Calculated properties

| formula | symmetry | theory | result | measured |
|---|---|---|---|---|
| BPS4 | P21 | HSE06 | calculated band gap Eg 3.46 eV | BPS4 (alloy, Ibam): band gap = 3.3 eV (UV-vis-NIR spectroscopy) |
| KCa2La2BiFe2TiO12 | P-1 | r2SCAN | energy above the convex hull of competing phases 23 meV per atom | - |
| Mo6C5 | P6_3/mmc | r2SCAN | formation energy per atom -0.10 eV per atom | - |
| SrIn2Se2 | R-3m | r2SCAN+rVV10 | magnetic moment per atom 0.00 μ_B/atom | - |